FeAg3 (Pm-3m) | PW91 (remark: not the ground state; doubtful: it includes the strain energy of another functional's geometry) | energy of formation: 0.4 eV per atom
w-boron nitride (#186), pressurized to 9 GPa | non-SCC DFTB (tight binding) | volume: 6 Å³ per atom [measured: BN (F-43m) at ambient pressure: volume = 5.91 Å³/atom (diffraction)]
hafnium titanium carbide HfTi2C3 (#139) | DFT (PBEsol) (remark: without LO-TO splitting) | top optical phonon: 676 cm⁻¹
Rb2PdC2 (P-3m1) | DFT (LDA) | volume: 24 Å³ per atom [measured: volume = 26.30 Å³/atom (diffraction)]
palladium (#225), pressurized to 2 GPa | DFT (PBEsol) | volume: 14 Å³ per atom [measured: Pd (Fm-3m) at ambient pressure: volume = 14.75 Å³/atom (diffraction)]
layered hexagonal MgMoN2, pressurized to 4 GPa | PET-OMat-S (machine-learned potential) | volume: 10 Å³ per atom [measured: MgMoN2 (P63/mmc) at ambient pressure: volume = 9.68 Å³/atom (298 K, diffraction)]
B3 beryllium telluride | DFT (PBEsol) | mean electron mass: 0.34 electron masses
intermetallic TiNbCu2 (#187) | DFT (r2SCAN) (remark: doubtful) | mean Fermi velocity: 2.718 10⁵ m/s
TaNbC (P3m1) | MACE-MPA-0 (machine-learned potential) | shear modulus (Hill average): 105.0 GPa | Young's modulus (Hill average): 277.4 GPa | elastic constant C11: 438.6 GPa | elastic constant C12: 166.0 GPa | elastic constant C13: 166.8 GPa | elastic constant C33: 458.4 GPa
marcasite-type ruthenium diantimonide | DFT (PBE) | volume: 22 Å³ per atom [measured: volume = 21.05 Å³/atom (diffraction)]
Al1 As3 B1 Ga1 (#156), +2% biaxial strain parallel to (11-20) | DFT (PBEsol) | lowest optical phonon at the zone centre (negative if imaginary): 61.15 cm⁻¹
β-silicon carbide, uniaxial [110] strain of +1% | GFN1-xTB (tight binding) | hole mass (harmonic mean over directions): 0.724 m_e | energy relative to the unstrained cell: 1.222 meV/atom | uniaxial stress, positive in tension: 3.466 GPa [measured: unstrained SiC (3C, F-43m): hole mass = 0.45 m_e]